Formula & Space group & System & Theory & Result & expt. \\
\hline
antiperovskite Mn3NiN & Pm-3m & - & DFT-HSE06 & theoretical band gap 0.00 eV & - \\
LuOCl (lutetium oxychloride) & Pmmn & - & DFT-HSE06 & theoretical least direct gap 6.65 eV & - \\
Ni$_2$Co$_3$La & P6/mmm & compare: mixture & DFT (LDA) & volume in LDA 13.28 Å³ per atom; formation energy in LDA -0.088 eV per atom; largest moment on an atom in LDA 1.32 μB & - \\
Ni7O8 & Fm-3m & - & DFT-r2SCAN & largest atomic moment 1.57 μB; magnetisation 0.00 T; lead of parallel spins over the best other order -168.1 meV per magnetic atom & - \\
Na5Co2S5 & I4mm & - & DFT-r2SCAN & largest atomic moment 2.19 μB; magnetisation 0.00 T; size of the spin polarisation at Fermi level 0.0 %; lead of parallel spins over the best other order -133 meV per magnetic atom & - \\
AuAgCs$_2$Cl$_6$ & C2/c & - & r²SCAN+rVV10 & volume 29.2 Å³ per atom & AuAgCs2Cl6 (Fm-3m): volume = 28.53 Å³/atom (diffraction) \\
Cs$_2$ZrF$_6$ (cesium hexafluorozirconate) & Fm-3m & - & DFT-HSE06 & volume 23.2 Å³ per atom & Cs2ZrF6 (P-3m1): volume = 19.81 Å³/atom (diffraction) \\
AgSmSe$_2$ & R-3m & - & r²SCAN+rVV10 & density 7.04 g/cm³; energy above competing phases 51 meV/atom & - \\
Be$_3$Cu$_3$Mn$_2$ & I4/mmm & - & DFT-r2SCAN & net magnetic moment 0.00 μB per atom & - \\
Li2MnTeO6 & R3 & - & DFT-PBE & largest atomic moment 2.37 μB; magnetisation 0.36 T; lead of parallel spins over the best other order 0.4 meV per magnetic atom & - \\
CuFeO$_5$P & C2/c & - & r²SCAN+U & density 4.43 g/cm³ & - \\
URhPtGaSi & P4/nmm & - & DFT-r2SCAN & net magnetic moment 0.00 μB per atom & - \\
Pd$_2$LuSi$_2$ & I4/mmm & - & DFT-r2SCAN & bulk modulus 146 GPa & - \\
Mo$_5$As$_4$ & I4/m & - & DFT-r2SCAN & net magnetic moment 0.00 μB per atom & - \\
ReMo$_3$Si$_8$ & P4/mmm & - & DFT-r2SCAN & net magnetic moment 0.00 μB per atom & - \\
Cs2TlPCl6 & Fm-3m & - & DFT-r2SCAN & volume 31.8 Å³ per atom & - \\